Simulation summary

When undoped PbSe0.5Te0.5 (alloy, Fm-3m) is measured, the band gap is 0.3 eV (300 K, optical gap). hybrid DFT (HSE06) gives antimony replacing selenium (SbSe) (site 2 of 2) in ordered PbSe0.5Te0.5 [P2/m] (site fraction 1/6) (remark: doubtful: the cells may differ in a second way, such as a distortion that only some of them made, so their differences needn't come from the stated change) a theoretical largest spacing between adjacent energy levels near the Fermi level of 0.788 eV.

TASK predicts that AcBeGeH [P3m1] has a theoretical largest spacing between adjacent energy levels near the Fermi level of 1.151 eV and a theoretical energy gap between occupied and unoccupied states of 1.151 eV.

Measurements on O2Sn (P42/mnm) find a band gap of 3.6 eV (n-type). TM gives cobalt replacing tin (CoSn) in cassiterite (O2Sn) (site fraction 1/8) a theoretical largest spacing between adjacent energy levels near the Fermi level of 0.511 eV and a theoretical energy gap between occupied and unoccupied states of 0.511 eV.

rVV10 gives the neutral selenium vacancy (VSe) (site 2 of 2) in SSe2 [P2_1] (48 atoms per supercell) (remark: doubtful) a theoretical largest spacing between adjacent energy levels near the Fermi level of 0.893 eV.